STaTe3Zr (P3m1) by HSE06+D3(BJ) => V/N 24.1 Å³ per atom
C5H4N2O3Se2 (P-1), at 2 GPa by HSE06+D3 => V/N 10.8 Å³ per atom
ordered ZnSe0.5Te0.5 (Pmmn) by r²SCAN => V/N 21.2 Å³ per atom
Zr4Pt2NiPd (P1), P1 order with 67% unlike pairs by GGA-PBEsol => V/N 18.0 Å³ per atom
CrNi2Te4 (C2/m) by GGA-PBEsol => V/N 20.1 Å³ per atom
C4Hf3O2S2Ti5 (Pm) by GGA-PBEsol => V/N 12.0 Å³ per atom
Ta2GaC MAX phase (P63/mmc), at 16 GPa by SG4 => V/N 13.1 Å³ per atom
TiFe3Tl2 (P4/mmm) by r²SCAN (remark: doubtful) => V/N 16.7 Å³ per atom
O3SnTi (I4/m) by MACE-MPA-0 (machine-learned potential) => V/N 15.0 Å³ per atom
CSi6Sn3 (Imm2) by r²SCAN => V/N 21.8 Å³ per atom
C18H10F3NO6S4 (P-1), at 2 GPa by r2SCAN+D3(BJ) (remark: doubtful: the cell isn't fully relaxed) => V/N 10.3 Å³ per atom; vs observed: C18H10F3NO6S4 (P-1) at ambient pressure: volume 11.74 Å³/atom (300 K, diffraction)
LuOSbZn (P4/nmm) by r²SCAN => V/N 18.9 Å³ per atom